DFT results

tetragonal InCuCa2O3S (P4/nmm, no. 129), lattice parameters set to Sr2CuInO3S values / DFT-HSE06 / calculated smallest valence-to-conduction band gap at the same k-point 1.290 eV / median ħω of optical transitions 7.507 eV
C8H7SbTe2 (P21) / HSEsol / calculated smallest valence-to-conduction band gap at the same k-point 1.114 eV
trigonal RhCaO6Br (P312, no. 149), (0001)-plane biaxial strain: -1.2% / DFT-HSE06 / calculated smallest valence-to-conduction band gap at the same k-point 2.922 eV / energy difference ΔE with respect to the unstrained lattice 4.471 meV atom⁻¹ / average in-plane normal stress (+ tensile, − compressive) -4.592 GPa
tetragonal YLaLi2S4 (I-4m2, no. 119) / revTPSS / calculated smallest valence-to-conduction band gap at the same k-point 2.295 eV
rhombohedral CuRbCs4Sb2 (R-3m, no. 166), +2% axial strain in the [1-100] direction / DFT-HSE06 / calculated smallest valence-to-conduction band gap at the same k-point 1.489 eV / energy difference ΔE with respect to the unstrained lattice 0.320 meV atom⁻¹ / uniaxial stress σ (positive in tension) 0.109 GPa
tetragonal Zn4HgSSe4 (I-4m2, no. 119) / DFT-HSE06 / calculated smallest valence-to-conduction band gap at the same k-point 1.770 eV
monoclinic ZnCd5S3Te3 (Cm, no. 8) / TPSSh / calculated smallest valence-to-conduction band gap at the same k-point 1.406 eV
rhombohedral PbAl2BaO6 (R-3, no. 148) / DFT-HSE06 / calculated smallest valence-to-conduction band gap at the same k-point 4.556 eV / reciprocal of the direction-averaged inverse hole effective mass 1.508 m₀
orthorhombic Zn3PbS2Se2 (Pmm2, no. 25) / HSE12s / calculated smallest valence-to-conduction band gap at the same k-point 2.295 eV
tetragonal perovskite NbKO3, +3.6% shear deformation between [110] and [001] / vdW-DF2 / calculated smallest valence-to-conduction band gap at the same k-point 2.852 eV
zincblende MgTe, biaxially strained by +1% in the (110) plane, cell otherwise fixed / MS2 / calculated smallest valence-to-conduction band gap at the same k-point 3.050 eV; vs experiment: unstrained MgTe (F-43m): band gap = 3.5 eV (quoted in the Experimental column of Table 1)
MgSnO3 (Cmcm) / DFT-HSE06 / calculated smallest valence-to-conduction band gap at the same k-point 3.791 eV